Task: estimate the HISS result for La5TiIn2N2 (I4/mmm, no. 139).
Answer: volume per atom 24.8 Å^3/atom

Q: What does HSE06 give for full-Heusler Co2MnGa (ε_[110] = -0.8%, uniaxial) (remark: doubtful)?
A: The volume per atom is 13.5 Å^3/atom.

Q: What does PBEsol give for Ga3AlAs3N (Pmm2, no. 25)?
A: The volume per atom is 19.0 Å^3/atom.

Task: estimate the HSE06 result for CuCdGaS3 (Cm, no. 8) ((001) biaxial strain, ε = +3%).
Answer: volume per atom 21.5 Å^3/atom

Task: estimate the vdW-DF3-opt1 result for K2BaCdBiSb (I212121, no. 24).
Answer: volume per atom 38.4 Å^3/atom

Q: What does TM give for SnB2TiS6 (R-3, no. 148) ((0001) biaxial strain, ε = +0.5%)?
A: The volume per atom is 19.8 Å^3/atom.

Q: What does r2SCAN give for Zr4GaSi (I422, no. 97)?
A: The volume per atom is 19.9 Å^3/atom.

When InCuS2 (I-42d) is measured, the volume is 21.22 Å³/atom (diffraction).
Task: estimate the r2SCAN result for InCuS2 (P3m1, no. 156).
Answer: volume per atom 19.3 Å^3/atom

Task: estimate the SCAN result for NbRuSi (P-6m2, no. 187).
Answer: volume per atom 14.7 Å^3/atom

Q: What does PBEsol give for CuPd3 (I4/mmm, no. 139)?
A: The volume per atom is 13.8 Å^3/atom.

Q: What does PET-MAD-S 1.6 (machine-learned potential) give for TaMoNb4W6 (I4/mmm)?
A: The volume per atom is 16.8 Å^3/atom.

In the lab, unstrained Ti2Pd (I4/mmm) shows a volume of 16.00 Å³/atom (diffraction).
Q: What does PBEsol give for C11b Ti2Pd (ε_[100] = -2.25%, uniaxial)?
A: The volume per atom is 15.4 Å^3/atom.